## tetragonal AgLaTe in No. 129
PET-OMat-S (machine-learned potential) results
mean atomic volume: 29.6 Å³/atom

## CsCaP in P4/nmm, at 8 GPa
PET-MAD-S 1.6 (machine-learned potential) results
mean atomic volume: 28.0 Å³/atom

## hexagonal Pd5Sr in No. 191
DFT (PBEsol) results
mean atomic volume: 18.1 Å³/atom
experiment: volume = 18.37 Å³/atom (diffraction)

## MgPdGa in P-6m2
PET-OMat-S (machine-learned potential) results
mean atomic volume: 16.8 Å³/atom

## KAgF6 in R-3m, at 3 GPa
DFT (PBEsol) results
mean atomic volume: 13.5 Å³/atom

## rhombohedral GaAuS2 in No. 166
WC results
mean atomic volume: 20.2 Å³/atom

## hexagonal RhSb in No. 194
HSE06 hybrid DFT results
mean atomic volume: 18.8 Å³/atom
experiment: RhSb (Pnma): volume = 18.26 Å³/atom (diffraction)

## tetragonal Ru5TaSi4 in No. 123
BEEF-vdW results
mean atomic volume: 13.3 Å³/atom